Simulation summary

With r2SCAN, we obtain for orthorhombic TaCo₆Al₅ [No. 65] a magnetic moment of 0.23 μB per atom.
Calculations on Ba2FeNbO6 [Fm-3m] with LAK (remark: doubtful: it includes the strain energy of another functional's geometry) yield an E_form of -2.94 eV/atom.
Calculations on monoclinic BaCaMn₄As₄ [No. 6] with PBEsol (remark: not the ground state) yield a V/N of 18.8 Å3/atom.
With mBEEF, we obtain for monoclinic CsKLaBiTe₄ [No. 10] (remark: doubtful) a hole effective mass (harmonic mean over directions) of 0.658 m₀.
With PBEsol, we obtain for tetragonal Co₄Ga [No. 87] (-3.6% isotropic strain within the (001) plane) a lattice parameter along the a axis of 5.347 Å, a c lattice constant of 3.677 Å, a volumetric mass density of 9.652 g/cm3, an avg. NN distance r_NN of 2.353 Å, a shortest Ga–neighbor distance in the first coordination shell of 2.419 Å and a maximum distance from Ga to its first-shell neighbors of 2.498 Å.
Calculations on FeCoB2 [Amm2] with r2SCAN+rVV10 (remark: doubtful) yield a D(E) averaged from about 0.2 eV below to about 0.2 eV above E_F of 0.423 states/eV per atom, an average Fermi velocity of 2.201 10⁵ m/s, a spin polarisation in the vicinity of the Fermi level of 27.19 % and a maximum atom-resolved spin moment of 1.311 μ_B.
Calculations on LaZrAs2 [R-3m] with r2SCAN yield a V/N of 24.3 Å3/atom.
Calculations on cubic TiTaRe₄ [No. 216] with r2SCAN yield a V/N of 16.2 Å3/atom.
Calculations on MnPd3Ni4 [I4/mmm] with PBEsol yield a V/N of 12.3 Å3/atom.
With HISS, we obtain for orthorhombic Mn₂PtAl₃ [No. 47] (↑↑ spin arrangement) (remark: doubtful) a V/N of 15.0 Å3/atom.
With HSE06+D3, we obtain for monoclinic CH₇P₇O₄ [No. 7] (-1% isotropic strain within the (100) plane) a maximum distance from P to its first-shell neighbors of 2.268 Å and a lattice strain perpendicular to the (100) planes of 0.420 %.
With LDA, we obtain for orthorhombic V₅Ir [No. 65] a D(E) averaged from about 0.2 eV below to about 0.2 eV above E_F of 0.799 states/eV per atom.
Calculations on monoclinic Ni₃Co₇ [No. 12] with PBEsol yield a magnetic moment of 1.32 μB per atom.
With CAM-B3LYP, we obtain for orthorhombic PbSnTeSe [No. 25] (uniaxially strained by -0.5% along [100]) (remark: doubtful) a calculated minimum direct energy gap of 2.822 eV.
Calculations on hexagonal SrPdAs [No. 187] (in the BaPdAs lattice) with PET-MAD-S 1.6 (machine-learned potential) yield a bulk modulus B_0 of 51 GPa.
With PET-MAD-S 1.6 (machine-learned potential), we obtain for trigonal Cd₂Zn₆S₅Te₃ [No. 156] a bulk modulus B_0 of 57 GPa.
With LDA, we obtain for Sr2PbTiO6 [P4mm] a calculated minimum direct energy gap of 1.368 eV.
Calculations on trigonal AuGeBi [No. 156] with PBEsol yield a D(E) averaged from about 0.2 eV below to about 0.2 eV above E_F of 0.432 states/eV per atom and an average Fermi velocity of 8.532 10⁵ m/s.
Calculations on Mn2Ga3 [P4/m] (spins alternating (001) planes) with PBEsol yield a D(E) averaged from about 0.4 eV below to about 0.4 eV above E_F of 0.549 states/eV per atom, a maximum atom-resolved spin moment of 2.529 μ_B and an energy difference ΔE with respect to the ferromagnetically initialised state of -3.77 meV per Mn atom.
Calculations on rhombohedral ZnGeN₂ (zinc germanium dinitride) [No. 160] with PET-OMAD-S (machine-learned potential) yield a bulk modulus B_0 of 158 GPa.
Calculations on orthorhombic CoAg₅ [No. 65] with r2SCAN (remark: not the ground state) yield an E_form of 0.18 eV/atom.
Calculations on tetragonal CaC₂ (calcium acetylide) [No. 136] with r2SCAN yield a calculated minimum direct energy gap of 2.812 eV.
With PBEsol, we obtain for monoclinic Na₆Si₂O₇ (hexasodium disilicate) [No. 13] (+1% isotropic strain within the (001) plane) a V/N of 13.3 Å3/atom.
With r2SCAN, we obtain for hexagonal NaPuCO₅ [No. 194] an E_form of -2.39 eV/atom.
Calculations on trigonal HfTiS₂Se₂ [No. 164] (-0.5% isotropic strain within the (0001) plane) with r2SCAN+D3(BJ) yield a V/N of 21.8 Å3/atom.
With LDA, we obtain for NbCoNiAl [F-43m] (remark: doubtful) a maximum atom-resolved spin moment of 0.000 μ_B.
Calculations on tetragonal EuCuSF [No. 129] (uniaxially strained by +1% along [001]) with PBEsol+SOC yield a magnetic moment of 1.74 μB per atom.
Calculations on orthorhombic chromium monoboride (applied [001]–[010] shear of +3%) with PBEsol+DMFT yield a max. long-lived d moment (PM state) of 0.181 μ_B, an instantaneous d-shell moment (maximum over sites) of 1.869 μ_B and a quasiparticle mass enhancement of 1.250.
Calculations on triclinic C₁₆H₄Cl₄N₄ [No. 2] with r2SCAN+D3(BJ)-ATM (remark: doubtful) yield a hole effective mass (harmonic mean over directions) of 1.310 m₀.
Calculations on tetragonal Co₄Pd₅In [No. 123] with PBEsol yield a D(E) averaged from about 0.2 eV below to about 0.2 eV above E_F of 1.336 states/eV per atom, a spin polarisation in the vicinity of the Fermi level of -77.26 % and a maximum atom-resolved spin moment of 1.951 μ_B.
With HSE06, we obtain for orthorhombic Cs₂PdF₃Br [No. 38] a maximum distance from Pd to its first-shell neighbors of 2.014 Å.
Calculations on C4H12I4N2 [P-1] (at 8 GPa) with r2SCAN yield a V/N of 11.1 Å3/atom. Experiment gives C4H12I4N2 (P-1) at ambient pressure a volume of 14.31 Å³/atom (85 K, diffraction).